Calculations on Ni2GeSi (space group Pmm2) with PET-OMat-S (machine-learned potential) yield a mean atomic volume of 12.4 Å³/atom.

With PET-OMat-S (machine-learned potential), we obtain for ordered Hf0.125Ti0.875Si0.875Ge0.125 (space group Pm, #6) (biaxially strained by +4.5% in the (001) plane) a mean atomic volume of 16.4 Å³/atom.

With DFT-PBE, we obtain for MnCoPdNi (space group Pmm2, #25) a mean atomic volume of 12.8 Å³/atom.

Calculations on LiBiTeO6 (space group Imma, #74) with DFT-PBEsol yield a mean atomic volume of 15.5 Å³/atom.

Calculations on ordered Cd0.5Hg0.5Se (space group P-4m2, #115) (biaxially strained by +0.5% in the (001) plane) with DFT-PBEsol yield a mean atomic volume of 28.7 Å³/atom.

With SevenNet-l3i5 (machine-learned potential), we obtain for CuAlSb4O12 (space group P2/m, #10) a mean atomic volume of 11.8 Å³/atom.

Calculations on CdSc2SnO6 (space group P-6m2) with DFT (LDA) yield a mean atomic volume of 12.6 Å³/atom.

Calculations on ordered W0.75Mo0.25Se2 (space group P-6m2, #187) (at 2 GPa) with MACE-MPA-0+D3(BJ) (machine-learned potential) yield a mean atomic volume of 19.9 Å³/atom.

Calculations on AgAsO2 (space group C2, #5) with DFT-PBEsol yield a mean atomic volume of 16.2 Å³/atom.

In the lab, Li2AuBi (F-43m) at ambient pressure shows a volume of 18.38 Å³/atom (diffraction). Calculations on Li2AuBi (space group F-43m, #216) (at 5 GPa) with MACE-MPA-0 (machine-learned potential) yield a mean atomic volume of 18.0 Å³/atom.

With DFT-PBE, we obtain for Zn2NBr (space group Pnma, #62) (biaxially strained by -1.2% in the (100) plane) a mean atomic volume of 18.5 Å³/atom.

Calculations on AlB3N4 (space group Imm2, #44) (at 1 GPa) with PBE+D3(BJ) yield a mean atomic volume of 9.6 Å³/atom.

In the lab, Ni (Fm-3m) shows a volume of 10.94 Å³/atom (diffraction). Calculations on face-centered cubic Ni with DFT-PBE yield a mean atomic volume of 10.9 Å³/atom.

Calculations on CaZnAsI (space group Pmm2, #25) with PBE+SOC yield a mean atomic volume of 36.0 Å³/atom.

In experiments on CoB (Pnma), the volume is 7.86 Å³/atom (diffraction). With PET-OMAD-S (machine-learned potential), we obtain for CoB (space group Pnma, #62) a mean atomic volume of 7.5 Å³/atom.

Calculations on Co3Ni4Cu3 (space group P3m1, #156) (biaxially strained by -2% in the (0001) plane) with EAM (force field) yield a mean atomic volume of 11.0 Å³/atom.